Simulation summary

Compound; Symmetry; Case; Method; Remark; Result; observed
Sb4Ta2O11; P-1; +3% biaxial strain in the (001) plane; r2SCAN; -; strain along the (001) plane normal -1.713 %; -
Mn2Ga2Si; P-3m1; -; r2SCAN; -; total magnetic moment per atom 0.96 Bohr magnetons per atom; -
Sc3CoCu2; P4/mmm; -; PBEsol; -; "cell length a 3.149 Å; c-axis lattice parameter 9.627 Å; density ρ 5.582 g/cc; mean nearest-neighbor separation 2.731 Å"; -
HgMg4Se2Te3; R3m; -; PBE0; -; computed lowest direct bandgap 2.216 eV; -
Ti5Al4; P6_3/mcm; using the Zr5Al4 cell parameters; PBEsol; doubtful; total magnetic moment per atom 0.07 Bohr magnetons per atom; -
Cu3FePdNi3; P4mm; -; SevenNet-l3i5 (machine-learned potential); -; "Voigt–Reuss–Hill shear modulus 45.50 GPa; Young's modulus (Voigt–Reuss–Hill average) 122.8 GPa; elastic stiffness coefficient c11 213.1 GPa; elastic stiffness coefficient c12 87.56 GPa; elastic stiffness coefficient c13 128.5 GPa; elastic stiffness coefficient c33 134.8 GPa"; -
Pb7STe6; C2/m; ε_biax = +1% in the (001) plane, all other strains zero; HSE06; -; computed lowest direct bandgap 1.112 eV; -
SiP2O7; P63/m; +2% biaxial strain in the (0001) plane, other dimensions held; HSE06@PBE; -; computed bandgap 7.87 eV; -
Ca6Mg2CN; P4/mmm; under 2 GPa pressure; r2SCAN; -; V/N 25.1 Å³/atom; -
Ag9NTe3; Pm-3m; -; r2SCAN; -; V/N 21.1 Å³/atom; -
V2CrCo9; P4/mmm; -; r2SCAN; -; "elastic stiffness coefficient c33 443.0 GPa; elastic stiffness coefficient c44 219.7 GPa; VRH Poisson's ratio 0.245; longitudinal sound speed in the polycrystalline material 7.503 km/s; aggregate shear-wave velocity VS 4.362 km/s; Debye temperature from elastic constants 660.2 K"; -
trirutile Ta2VO6; -; biaxial ε∥ = +3%, (001) plane; PBEsol; not the ground state; computed bandgap 0.00 eV; -
Ga4TaNb3O16; C2; -2.4% [001] uniaxial strain; PBEsol; -; V/N 10.5 Å³/atom; -
PdAgZnIn; F-43m; -; optB86b-vdW; -; "D(E) averaged from about 0.2 eV below to about 0.2 eV above EF 0.286 states/eV per atom; mean magnitude of the group velocity on the Fermi surface 12.27 10⁵ m/s"; -
Rh6CuNiAl4; I4/mmm; -; r2SCAN; -; computed bandgap 0.00 eV; -
diamond (C); -; -; GFN1-xTB (tight binding); -; V/N 5.6 Å³/atom; volume 5.67 Å³/atom (293 K, diffraction)